Simulation summary

| crystal | symmetry | system | theory | remark | result | expt. |
|---|---|---|---|---|---|---|
| BaSrHfSnO6 | F-43m, No. 216 | - | HSEsol | - | computed band-gap energy 5.7 eV | - |
| Ru3NiSi8 | R-3m, No. 166 | - | DFT-PBE | - | computed band-gap energy 0.0 eV | - |
| Ta6GaAl | Pm-3, No. 200 | - | DFT-PBEsol | - | electronic DOS in a window of about ±0.2 eV centered on the Fermi energy 1.294 states/eV per atom | - |
| CuCoAl2 | Fm-3m, No. 225 | - | PET-OMat-S (machine-learned potential) | without LO-TO splitting | maximum zone-center phonon frequency (no LO-TO splitting) 313 1/cm | - |
| IrAgGa6 | P-6m2 | - | SCAN | - | electronic DOS in a window of about ±0.2 eV centered on the Fermi energy 0.362 states/eV per atom | - |
| YMoPt2 | Amm2, No. 38 | - | SCAN | doubtful: it includes the strain energy of another functional's geometry | ΔEf -0.6 eV atom⁻¹ | - |
| Co3NiCu3Zn | P-6m2, No. 187 | - | MACE-MPA-0 (machine-learned potential) | without LO-TO splitting | maximum zone-center phonon frequency (no LO-TO splitting) 249 1/cm | - |
| AgCu2Ga | P4/mmm, No. 123 | biaxially strained by +3% in the (001) plane | DFT (r2SCAN) | - | computed band-gap energy 0.0 eV | - |
| HfZrO4 | Pc, No. 7 | - | DFT-PBEsol | - | minimum distance from Hf to its nearest neighbors 2.041 Å; maximum first-shell bond length around hafnium 2.218 Å | - |
| Co3NiC2 | Pm, No. 6 | biaxially strained by +2.4% in the (001) plane | DFT-PBEsol | - | cell parameter a 4.395 Å; b 2.910 Å; lattice parameter c 4.248 Å; ρ_calc 7.933 g/cm³; average nearest-neighbor distance 1.875 Å; minimum distance from Ni to its nearest neighbors 1.915 Å | - |
| SnGeSi4 | P3m1, No. 156 | - | DFT-PBE | - | atomic volume 23 Å3/atom | - |
| In2SeS | - | two-dimensional crystal | HSE06@PBE | doubtful | electron affinity 4.2 eV | - |
| Ga2Al2P3As | Cm | - | DFT-PBE | - | atomic volume 22 Å3/atom | - |
| zinc-blende InSb | F-43m, No. 216 | - | rSCAN | - | atomic volume 35 Å3/atom | volume 33.85 Å³/atom (diffraction) |
| AlCu | R-3m | -2% biaxial strain in the (0001) plane | optB88-vdW | - | electronic DOS in a window of about ±0.2 eV centered on the Fermi energy 0.324 states/eV per atom; average vF 9.228 10⁵ m/s; E_strained − E_unstrained 6.201 meV per atom; average in-plane stress (tensile positive) -3.965 GPa | - |
| LiAgF2 | R-3m, No. 166 | -2% strain applied along the [1-100] axis | DFT-PBE | - | atomic volume 12 Å3/atom | - |
| InAlAsSb | P3m1 | - | DFT-PBE | - | atomic volume 30 Å3/atom | - |
| KNaMnO2 | Cccm | - | PBE+U | - | cell parameter a 9.458 Å; b 9.831 Å; lattice parameter c 7.034 Å | - |
| Li2HgI4 | P-42m | - | DFT-PBEsol | - | ΔEf -1.0 eV atom⁻¹ | - |
| Ni4InBi | P-6m2, No. 187 | under an applied pressure of 8 GPa | rSCAN | - | electronic DOS in a window of about ±0.2 eV centered on the Fermi energy 0.593 states/eV per atom | - |
| Al2PSb | P3m1 | - | PET-OMat-S (machine-learned potential) | without LO-TO splitting | maximum zone-center phonon frequency (no LO-TO splitting) 395 1/cm | - |
| corundum V2O3 | - | biaxially strained by -3% in the (10-10) plane | DFT-PBEsol | - | magnetic moment 0.4 μB per atom | - |
| VAu7 | Fm-3m, No. 225 | - | PET-OMat-S (machine-learned potential) | - | longitudinal sound speed in the polycrystalline material 3.026 km s⁻¹; transverse sound velocity vt of the polycrystalline aggregate 0.986 km s⁻¹; θD^el 128.1 K | - |
| Ba2BiNbO6 | P4/mmm, No. 123 | under an applied pressure of 1.5 GPa | WC | - | electronic DOS in a window of about ±0.2 eV centered on the Fermi energy 0.120 states/eV per atom | - |